Calculated properties

compound	symmetry	case	method	remark	result	experimental value
alpha-GeSe	Pnma	sheet, 4 layers	HSE06@PBE	-	ionization potential 4.82 eV	GeSe (orthorhombic (GeS-type, Pnma)): ionisation energy = 5.47 eV (photoemission)
In₂GaN₃	P3m1	Cd_{In} center (site 1 of 4), 25% Cd	SCAN	doubtful: the moment doesn't fit the electron count, so bands are partly filled on this k-mesh	total spin moment per cell 0.688 μB; largest on-site spin moment 0.293 μB	-
corundum-type In₂O₃	R-3c	(0001) surface, 4.9 Å film	revPBE	-	ionization potential 5.62 eV	In2O3 (Ia-3): ionisation energy = 8.15 eV
ordered Al₀.₅Ga₀.₅P	P-4m2	-	DFT-PBE	-	mean electronic dielectric constant ε_∞ 9.331; directionally averaged long-wavelength refractive index 3.055	-
B2 MgSc	-	neutral V_{Mg} center, 32-atom cell	DFT-r2SCAN	-	average outward displacement of the defect's nearest neighbors -0.087 Å; largest displacement magnitude among host-lattice atoms 0.087 Å	-
LiAg₂NbS₄	P-42m	-	DFT-PBEsol	-	volume per atom 26.2 Å^3/atom	-
ordered HgSe₀.₄Te₀.₆	R3m	(11-20) surface, 4.6 Å film	DFT-PBE	-	computed minimum vertical band gap 1.191 eV	-
WMoS3Se	Cm	sheet, 1 layer	PBE+D3(BJ)	-	formation enthalpy -0.80 eV/atom	-
SnSe	-	slab cut parallel to the (001) plane, about 12 Å thick	r2SCAN+rVV10	-	ionization potential 4.33 eV	-
MnBi2Se2Te2	R-3m	sheet, 2 layers	PBE+D3(BJ)	-	cleaving energy 0.43 J/m2	-
InAl₅N₆	P3m1	Si_{Al} center (site 3 of 5), 1 in 20	DFT-PBEsol	-	unit-cell parameter a 3.167 Å; lattice parameter c 15.50 Å; average bond length at the dopant site (4 nearest neighbors) 1.805 Å; relative change in volume per atom -0.183 %	-
GaBP₂	P3m1	-	DFT-PBEsol	-	unit-cell parameter a 3.488 Å; lattice parameter c 5.907 Å	-